DFT results

Ba2Mn2O5 (C2) by DFT (r2SCAN) => atomic volume 14.3 Å³/atom
Ba<sub>3</sub>SnS<sub>4</sub> (Pm-3m) by r2SCAN+rVV10 => magnetization M 0.00 μ_B/atom
Ca<sub>3</sub>Fe<sub>3</sub>O<sub>8</sub> (Pm) by a learned potential, on a structure that the potential relaxed and DFT didn't => mean atomic volume of the structure optimised with a machine-learned potential and not with DFT 11.34 Å³/atom, MLFF formation energy E<sub>form</sub> of the MLFF-optimised structure without DFT re-optimisation -2.373 eV/atom, ML-potential decomposition energy (negative if stable, structure relaxed by the potential and not by DFT) 25 meV/atom
Mn<sub>3</sub>Cu<sub>3</sub>As<sub>2</sub>N (P-62m) by DFT (r2SCAN) => atomic volume 13.9 Å³/atom
bismuth oxyselenide (Bi<sub>2</sub>O<sub>2</sub>Se) (I4/mmm) by hybrid DFT (HSE06) => computed direct band gap 2.12 eV
Mn<sub>2</sub>Ir<sub>4</sub>AlSb (P4/mmm) by DFT (r2SCAN) => maximum magnetic moment on an individual atom 3.96 μ_B, net magnetization 0.00 T, magnitude of the spin polarisation P at the Fermi energy 0.0 %, energy change from FM to the most stable non-FM ordering -48.7 meV per magnetic atom
AuIn<sub>2</sub> (R-3m) by DFT-PBE => ρ 9.01 g/cm^3, energy above the lowest-energy combination of other phases 108 meV/atom, atomisation energy per atom 2.69 eV/atom, N(E<sub>F</sub>) 0.31 per eV per atom; vs experiment: AuIn2 (Fm-3m): density = 10.3 g/cm³
CoMnO(AsO4) (C2/c) by PBE+U => atomic volume 12.3 Å³/atom
CaPuF5 (P4/mmm) by DFT (r2SCAN) (remark: the magnetic order is undecided) => maximum magnetic moment on an individual atom 4.60 μ_B, net magnetization 0.67 T, energy change from FM to the most stable non-FM ordering 1 meV per magnetic atom
Ba<sub>2</sub>SeI<sub>2</sub> (R-3m) by r2SCAN+rVV10 => E<sub>exf</sub> 9.6 meV/Å²
AgFe3O6 (R3) by DFT (r2SCAN) => magnetization M 0.30 μ_B/atom
α-Sr<sub>2</sub>CrO<sub>4</sub> by hybrid DFT (HSE06) => computed band gap 0.00 eV; vs experiment: Sr2CrO4 (I4/mmm): band gap = 0.3 eV (film, in-plane optical conductivity)